First-principles data

ordered Ge$_{0.5}$Sn$_{0.5}$ in Fm$\bar{3}$m by LDA → C$_{44}$ 9.31 GPa, Poisson's ratio (Voigt–Reuss–Hill average) 0.355, longitudinal acoustic velocity (polycrystalline average) 3.782 km/s, shear sound speed (polycrystalline) 1.795 km/s, elastic-constant Debye temperature T$_{D}$ 212.9 K
CuGaS2 in P63/mmc by SevenNet-l3i5 (machine-learned potential) → C$_{44}$ 4.51 GPa, Poisson's ratio (Voigt–Reuss–Hill average) 0.381
Pd$_{3}$Ta in Pm$\bar{3}$m by PBEsol → C$_{44}$ 56.11 GPa, Poisson's ratio (Voigt–Reuss–Hill average) 0.384, longitudinal acoustic velocity (polycrystalline average) 4.752 km/s, shear sound speed (polycrystalline) 2.062 km/s, elastic-constant Debye temperature T$_{D}$ 281.0 K
trigonal Te by SevenNet-l3i5 (machine-learned potential) → C$_{44}$ 14.57 GPa, Poisson's ratio (Voigt–Reuss–Hill average) 0.388, longitudinal acoustic velocity (polycrystalline average) 2.372 km/s, shear sound speed (polycrystalline) 1.016 km/s, elastic-constant Debye temperature T$_{D}$ 104.1 K; vs observed: C44 31.4 GPa (trigonal, adiabatic), Poisson's ratio 0.33 (hexagonal), longitudinal speed of sound 2610 m/s, transverse speed of sound 1.41 km/s (polycrystal, 98% dense, ultrasonic pulse-echo), Debye temperature 153 K (low-temperature value)
NbHfSr$_{2}$O$_{6}$ in P4/mmm, on the lattice of Ba2HfNbO6 by SevenNet-0 (machine-learned potential) → C$_{44}$ 52.27 GPa
ordered MgS$_{0.8}$Te$_{0.2}$ in I$\bar{4}$m2 by PET-OMat-S (machine-learned potential) → C$_{44}$ 22.55 GPa, Poisson's ratio (Voigt–Reuss–Hill average) 0.340, longitudinal acoustic velocity (polycrystalline average) 5.365 km/s, shear sound speed (polycrystalline) 2.639 km/s, elastic-constant Debye temperature T$_{D}$ 301.4 K
ordered HgS$_{0.5}$Se$_{0.5}$ in R3m, on the lattice of Cd2SSe by PBEsol → C$_{44}$ 11.28 GPa, Poisson's ratio (Voigt–Reuss–Hill average) 0.401, longitudinal acoustic velocity (polycrystalline average) 3.180 km/s, shear sound speed (polycrystalline) 1.292 km/s, elastic-constant Debye temperature T$_{D}$ 146.1 K
Zr3Si3N8 in P-6 by MACE-MPA-0+D3(BJ) (machine-learned potential) → C$_{44}$ 12.95 GPa, Poisson's ratio (Voigt–Reuss–Hill average) 0.433, longitudinal acoustic velocity (polycrystalline average) 5.652 km/s, shear sound speed (polycrystalline) 1.945 km/s, elastic-constant Debye temperature T$_{D}$ 279.1 K
ordered Sn$_{0.75}$Si$_{0.25}$C in P$\bar{4}$3m by PBE → C$_{44}$ 129.6 GPa, Poisson's ratio (Voigt–Reuss–Hill average) 0.217, hardness (Vickers, empirical estimate) 15.04 GPa, longitudinal acoustic velocity (polycrystalline average) 6.724 km/s, shear sound speed (polycrystalline) 4.042 km/s, elastic-constant Debye temperature T$_{D}$ 543.1 K
ordered Ge$_{1.5}$Sn$_{1.5}$N$_{4}$ in R3 by PET-OMat-S (machine-learned potential) → C$_{44}$ 51.53 GPa, Poisson's ratio (Voigt–Reuss–Hill average) 0.302, hardness (Vickers, empirical estimate) 8.454 GPa, longitudinal acoustic velocity (polycrystalline average) 5.745 km/s, shear sound speed (polycrystalline) 3.057 km/s, elastic-constant Debye temperature T$_{D}$ 426.2 K
Li2Cd5 in P4/mbm by PET-OMAD-S (machine-learned potential) → C$_{44}$ 4.90 GPa, Poisson's ratio (Voigt–Reuss–Hill average) 0.373, longitudinal acoustic velocity (polycrystalline average) 2.935 km/s, shear sound speed (polycrystalline) 1.322 km/s, elastic-constant Debye temperature T$_{D}$ 163.9 K
Y2ScInN4 in R3m by PET-MAD-S 1.6 (machine-learned potential) → C$_{44}$ 90.70 GPa, Poisson's ratio (Voigt–Reuss–Hill average) 0.241, longitudinal acoustic velocity (polycrystalline average) 7.047 km/s, shear sound speed (polycrystalline) 4.114 km/s, elastic-constant Debye temperature T$_{D}$ 573.4 K
ZrN in P6$_{3}$/mmc by LDA → C$_{44}$ 137.1 GPa, Poisson's ratio (Voigt–Reuss–Hill average) 0.249, longitudinal acoustic velocity (polycrystalline average) 8.161 km/s, shear sound speed (polycrystalline) 4.715 km/s, elastic-constant Debye temperature T$_{D}$ 688.1 K; vs observed: ZrN (B1, Fm-3m): Debye temperature 515 K (calorimetric, computed per mole of metal atoms only, low-temperature specific heat); ZrN (Fm-3m): Poisson's ratio 0.22 (sound velocity)
Cu in Fm-3m by PBEsol → C$_{44}$ 91.70 GPa, Poisson's ratio (Voigt–Reuss–Hill average) 0.341, longitudinal acoustic velocity (polycrystalline average) 5.110 km/s, shear sound speed (polycrystalline) 2.512 km/s, elastic-constant Debye temperature T$_{D}$ 373.6 K; vs observed: C44 75.6 GPa (fcc, single crystal, 298 K), Poisson's ratio 0.33 (fcc, approximate), longitudinal speed of sound 5.01 km/s (298 K), transverse speed of sound 2325 m/s (298 K, annealed), Debye temperature 345 K (0 K, from elastic constants)
Au$_{3}$KO$_{2}$ in P$\bar{3}$m1 by PBE → C$_{44}$ 0.28 GPa
ordered SnSe$_{0.5}$Te$_{0.5}$ in R$\bar{3}$m by PBE → C$_{44}$ 43.47 GPa, Poisson's ratio (Voigt–Reuss–Hill average) 0.237, longitudinal acoustic velocity (polycrystalline average) 3.672 km/s, shear sound speed (polycrystalline) 2.155 km/s, elastic-constant Debye temperature T$_{D}$ 228.7 K